First-principles data

crystal  symmetry  case  theory  remark  result  experiment
ZrMo2ReS8  P3m1  -  PBE+D3(BJ)  -  lattice parameter a 3.262 Å; c-axis lattice parameter 23.76 Å; mass per unit volume 5.503 g cm⁻³; mean NN distance 2.435 Å; shortest Mo–X distance (X in the first shell) 2.425 Å; longest center-to-vertex distance in the Mo coordination polyhedron 2.428 Å  -
In2PSb  C222  -  DFT (PBEsol)  without LO-TO splitting  ω_max(Γ) 215 cm⁻¹  -
TiMo2PtS8  P3m1  +2% biaxial strain in the (0001) plane, other dimensions held  GFN1-xTB (tight binding)  doubtful: it relaxed to a cell whose proportions differ from the given one's by over 8%  N(E) within ~0.4 eV of E_F 0.506 states/eV per atom; elastic strain energy 6.151 meV atom⁻¹; average in-plane stress (tensile positive) 2.822 GPa  -
InGaAlN3  P3m1  +3.6% uniaxial strain along [0001], other dimensions held  HSE06@PBE  -  calculated minimum direct band gap 1.256 eV  -
Mo4MnFeB4  P4/m  -  DFT (PBEsol)  -  average volume per atom 10 Å3/atom  -
IrCuAl2  P3m1  -  SevenNet-0 (machine-learned potential)  -  E_f -0.2 eV/atom  -
PdNiSi2  Pmn21  -  PET-OMat-S (machine-learned potential)  -  average volume per atom 14 Å3/atom  -
Ta2O5  Pmmn  -  DFT (PBEsol)  -  mass per unit volume 7.584 g cm⁻³; mean NN distance 1.934 Å; lattice parameter a 3.845 Å; b lattice parameter 13.02 Å; c-axis lattice parameter 3.866 Å; mean distance between the tantalum site and the 5 closest atoms 1.949 Å  Ta2O5 (rhombic): density 8.2 g/cm³
ordered Sc0.25Ga0.25Al0.5N  P-42m  -  DFT (PBE)  -  m_e* 0.31 mₑ  -
SnHf3O8  C2/m  -  DFT (PBE)  -  directional harmonic mean hole mass ⟨1/m_h*⟩⁻¹ 1.917 mₑ  -
MnFePd6  Fm-3m  +3% equibiaxial strain in (001), other strain components zero  CHGNet 0.3.0 (machine-learned potential)  -  elastic strain energy 24.75 meV atom⁻¹; average in-plane stress (tensile positive) 8.118 GPa  -
HfZr2O6  P-3m1  -  DFT (PBE)  -  calculated minimum direct band gap 3.687 eV  -
LiLaHfTiO6  F-43m  -  LAK  -  m_e* 0.71 mₑ  -
M'-YTaO4  -  -  MACE-MPA-0 (machine-learned potential)  -  average volume per atom 13 Å3/atom  volume 12.21 Å³/atom (diffraction)
Cu2Co3Ni3  P4mm  -  EAM (force field)  without LO-TO splitting  ω_max(Γ) 310 cm⁻¹  -
Ba2TiSnO6  Amm2  -1% uniaxial deformation along [001]  SevenNet-l3i5+D3(BJ) (machine-learned potential)  -  elastic strain energy 0.840 meV atom⁻¹; σ (uniaxial, tension positive) -1.966 GPa  -
SiO2  P6222  biaxial ε_∥ = +0.5%, (0001) plane  DFT (PBEsol)  -  (0001) out-of-plane strain -0.603 %  -
HfNiGe2Si2  F222  -  r2SCAN meta-GGA  -  N(E) within ~0.2 eV of E_F 0.536 states/eV per atom  -
TiAl  P-6m2  -  r2SCAN meta-GGA  -  N(E) within ~0.2 eV of E_F 1.158 states/eV per atom; Fermi velocity averaged over the Fermi surface 3.173 10⁵ m/s  -
InSc5N6  R3  on the lattice of InGa5N6  DFT (PBEsol)  -  m_e* 1.36 mₑ  -
NiCu  Pm-3m  -  DFT (PBEsol)  -  Fermi velocity averaged over the Fermi surface 2.200 10⁵ m/s; largest single-site spin moment (m_max) 0.190 μ_B; relative total energy (P4/mmm phase taken as zero) 41.04 meV atom⁻¹  -
GeSnO3  I4/m  at 0.5 gigapascals  DFT (PBE)  -  directional harmonic mean hole mass ⟨1/m_h*⟩⁻¹ 3.907 mₑ  -
LaTaO4  Cmmm  -  DFT (PBEsol)  -  mass per unit volume 7.279 g cm⁻³; mean NN distance 2.049 Å; lattice parameter a 7.232 Å; b lattice parameter 7.412 Å; c-axis lattice parameter 3.267 Å; mean distance between the lanthanum site and the 6 closest atoms 2.374 Å  -
ordered Sn0.75Ge0.25O  Cm  -  rev-vdW-DF2  -  lattice parameter a 5.375 Å; b lattice parameter 5.369 Å; c-axis lattice parameter 9.460 Å; mass per unit volume 5.995 g cm⁻³; mean NN distance 2.147 Å; angle between the a and c axes of the conventional cell 90.14 degrees  -
galena (PbS)  -  -  rev-vdW-DF2  -  calculated bandgap energy 0.4 eV  band gap 0.41 eV (direct)
Sr3MgCoO6  R-3c  ferromagnetic order  DFT (PBEsol)  -  average volume per atom 13 Å3/atom  -
PbPSe3  P21/c  -  DFT (PBEsol)  -  calculated minimum direct band gap 1.763 eV  -
Li4AgCl5  Immm  -  PET-OMat-S (machine-learned potential)  without LO-TO splitting  ω_max(Γ) 336 cm⁻¹  -
HfTaVC2  R3m  -  DFT (PBE)  -  N(E) within ~0.2 eV of E_F 0.390 states/eV per atom  -
SnCuO2  P4mm  -  r2SCAN+rVV10  -  N(E) within ~0.2 eV of E_F 0.340 states/eV per atom; Fermi velocity averaged over the Fermi surface 3.960 10⁵ m/s  -
BiSbS3  -  sheet  HSE06@PBE  -  IP 6.2 eV  -
Fe3PtNi3  R3m  biaxial ε_∥ = +2.4%, (0001) plane  EAM (force field)  -  elastic strain energy 11.55 meV atom⁻¹; average in-plane stress (tensile positive) 6.151 GPa  -